Simulation summary

## Cu3PSe4 (Pmn21)
r²SCAN results
average volume per atom: 20.4 Å³ per atom
lab value: volume 20.39 Å³/atom (diffraction)

## barium selenite(001) surface (P2_1/m), O termination above Se, from the bulk band edges
r²SCAN results
VBM depth below vacuum: 5.67 eV